{"formula": "TaWMo2", "sg": "P2/m", "case": "+1% biaxial strain in the (001) plane", "xc": "revPBE", "cell volume per atom [Å³/atom]": 16.8}
{"formula": "B2 W0.5Mo0.5", "sg": "Pm-3m, No. 221", "xc": "SevenNet-l3i5 (machine-learned potential)", "cell volume per atom [Å³/atom]": 16.0}
{"formula": "Bi2Na3PS6", "sg": "P-3m1, No. 164", "xc": "MACE-MPA-0 (machine-learned potential)", "cell volume per atom [Å³/atom]": 22.7}
{"formula": "MgO6PtSr3", "sg": "R-3c, No. 167", "case": "+0.8% uniaxial strain along [1-100]", "xc": "PET-MAD-S 1.6 (machine-learned potential)", "cell volume per atom [Å³/atom]": 13.6, "expt.": "unstrained MgO6PtSr3 (R-3c): volume = 13.56 Å³/atom (293 K, diffraction)"}
{"formula": "Sn2CO6", "sg": "C222", "xc": "MACE-MPA-0+D3(BJ) (machine-learned potential)", "remark": "doubtful: it relaxed to a cell whose proportions differ from the given one's by over 8%", "cell volume per atom [Å³/atom]": 16.5}
{"formula": "AsGaLuP", "sg": "Pmm2, No. 25", "xc": "PET-OMat-S (machine-learned potential)", "cell volume per atom [Å³/atom]": 26.6}
{"formula": "CuO", "sg": "P63/mmc, No. 194", "xc": "MACE-MPA-0 (machine-learned potential)", "cell volume per atom [Å³/atom]": 14.1, "expt.": "CuO (C2/c): volume = 10.13 Å³/atom (diffraction)"}
{"formula": "2H-AlP", "case": "+1% uniaxial strain along [11-20]", "xc": "GFN1-xTB (tight binding)", "cell volume per atom [Å³/atom]": 21.6}
{"formula": "HfNbSi4Ti2", "sg": "Pmmm, No. 47", "case": "at 2.5 GPa", "xc": "DFT (PBEsol)", "cell volume per atom [Å³/atom]": 15.0}
{"formula": "ordered ZnSe0.5Te0.5", "sg": "P3m1, No. 156", "case": "at 4 GPa", "xc": "Stillinger-Weber (force field)", "cell volume per atom [Å³/atom]": 24.5}
{"formula": "Al2GaInSb4", "sg": "Pm, No. 6", "case": "-1.5% uniaxial strain along [001]", "xc": "PET-OMAD-S (machine-learned potential)", "cell volume per atom [Å³/atom]": 30.0}
{"formula": "Al2Co2Cu3", "sg": "R3m, No. 160", "case": "+1% biaxial strain in the (0001) plane", "xc": "PET-OMat-S (machine-learned potential)", "cell volume per atom [Å³/atom]": 12.6}
{"formula": "BaMg2S3", "sg": "Cmcm, No. 63", "xc": "DFT (PBE)", "cell volume per atom [Å³/atom]": 26.9}
{"formula": "O4Sc2Zn spinel", "xc": "DFT (PBEsol)", "cell volume per atom [Å³/atom]": 11.7}
{"formula": "Bi2SeTe2", "sg": "C2/m, No. 12", "xc": "PBE+D3(BJ)", "cell volume per atom [Å³/atom]": 30.7}
{"formula": "CuFNSc", "sg": "P3m1, No. 156", "xc": "MS2", "cell volume per atom [Å³/atom]": 14.8}
{"formula": "AlGa2InO6", "sg": "Cm, No. 8", "xc": "SevenNet-0 (machine-learned potential)", "cell volume per atom [Å³/atom]": 11.5}
{"formula": "cubic F2Sr", "sg": "Fm-3m, No. 225", "case": "-0.8% biaxial strain in the (110) plane", "xc": "DFT (PBEsol)", "cell volume per atom [Å³/atom]": 15.8, "expt.": "unstrained F2Sr (Fm-3m): volume = 16.26 Å³/atom (diffraction)"}
{"formula": "FeMn2PtZn4", "sg": "Pmmm, No. 47", "xc": "DFT (r2SCAN)", "cell volume per atom [Å³/atom]": 13.8}
{"formula": "Al3BSb4", "sg": "P-43m, No. 215", "case": "-3% uniaxial strain along [001]", "xc": "DFT (PBE)", "cell volume per atom [Å³/atom]": 26.7}
{"formula": "Ga2NP", "sg": "P-6m2, No. 187", "xc": "r2SCAN+D3(BJ)", "cell volume per atom [Å³/atom]": 17.5}
{"formula": "phenacite-type Ge3N4", "case": "+1% uniaxial strain along [1-100]", "xc": "DFT (PBEsol)", "cell volume per atom [Å³/atom]": 12.4}
{"formula": "In3Pt2", "sg": "P-3m1, No. 164", "xc": "DFT (PBEsol)", "cell volume per atom [Å³/atom]": 19.8}
{"formula": "AsB", "sg": "P63/mmc, No. 194", "xc": "rev-vdW-DF2", "cell volume per atom [Å³/atom]": 18.3, "expt.": "AsB (F-43m): volume = 13.63 Å³/atom (diffraction)"}
{"formula": "LuO7Si2Y", "sg": "C2, No. 5", "case": "at 6 GPa", "xc": "PET-OMat-S (machine-learned potential)", "cell volume per atom [Å³/atom]": 12.5}
{"formula": "Co2NiRu2Si10", "sg": "R3m, No. 160", "case": "+1% biaxial strain in the (0001) plane", "xc": "DFT (PBEsol)", "cell volume per atom [Å³/atom]": 13.6}
{"formula": "GeN4Si2", "sg": "Pm, No. 6", "case": "+2.4% biaxial strain in the (001) plane", "xc": "PET-OMat-S (machine-learned potential)", "cell volume per atom [Å³/atom]": 11.6}
{"formula": "GaN6Sc4Y", "sg": "Cmmm, No. 65", "case": "-1.6% biaxial strain in the (010) plane", "xc": "DFT (PBEsol)", "cell volume per atom [Å³/atom]": 11.3}
{"formula": "GaO4SrY", "sg": "I4mm, No. 107", "case": "at 12 GPa", "xc": "DFT (PBE)", "cell volume per atom [Å³/atom]": 12.0}
{"formula": "HfN6Nb2V3", "sg": "P3m1, No. 156", "xc": "DFT (PBEsol)", "cell volume per atom [Å³/atom]": 9.6}
{"formula": "ordered In0.5Al0.5N", "sg": "Pna21, No. 33", "xc": "DFT (r2SCAN)", "cell volume per atom [Å³/atom]": 12.7}
{"formula": "CeNiSn", "sg": "P63/mmc, No. 194", "xc": "DFT (PBEsol)", "cell volume per atom [Å³/atom]": 21.1, "expt.": "CeNiSn (Pnma): volume = 21.77 Å³/atom (diffraction)"}